DFT results

formula; space group; case; functional; computed smallest valence-to-conduction band gap at the same k-point [eV]; observed
CdSiN2; I-42d; -2.25% biaxial strain in the (001) plane, other dimensions held; GLLB-SC; 3.774; -
ordered Mg₀.₅Zn₀.₅O; R3m; at 10 GPa; HSE06; 3.597; Mg0.5Zn0.5O (alloy, P63mc): band gap = 4.5 eV (film)